Formula, Space group, Case, expt., Method, Remark, Volume [Å³ per atom]
triclinic CuWO4, No. 2, at 3 GPa, CuWO4 (P-1) at ambient pressure: volume = 11.10 Å³/atom (diffraction), GGA-PBEsol, -, 10.6
BaPbI, No. 166, -, -, vdW-DF-cx, -, 42.8
LuSe2, No. 59, +3% uniaxial strain along [100], -, PET-OMat-S (machine-learned potential), -, 22.4
Zn3SSeTe, No. 44, -, -, PET-MAD-S 1.6 (machine-learned potential), -, 23.5
Sc2S3, No. 166, -, -, PET-MAD-S 1.6+D3(BJ) (machine-learned potential), -, 22.4
Sc3AlGaN5, No. 44, -, -, rMS-RPBEl, -, 10.8
InGa3Sb2As2, No. 156, -, -, GGA-PBEsol, -, 27.0
Fe6CoSi7, No. 123, -, -, HSE, -, 10.0
MgZn3S2Te2, No. 160, -, -, r²SCAN, -, 24.9
BiAlB2O6, No. 5, -, -, SevenNet-l3i5 (machine-learned potential), doubtful: it relaxed to a cell whose proportions differ from the given one's by over 8%, 15.2
C6H12N4O8Sn, No. 2, -, -, rVV10, -, 10.4
MoCr5AlGa, No. 25, -1.2% biaxial strain in the (001) plane, -, GGA-PBEsol, -, 12.1
BaCuAs, No. 109, -, -, r²SCAN, -, 24.9
UHg2, No. 191, -, volume = 23.00 Å³/atom (diffraction), r²SCAN, -, 23.2
AgAuSn, No. 216, -, -, SCAN, -, 21.8
ordered Hf0.25Ti0.75Se2, No. 12, at 2 GPa, -, GFN1-xTB (tight binding), doubtful: it relaxed to a cell whose proportions differ from the given one's by over 8%, 19.9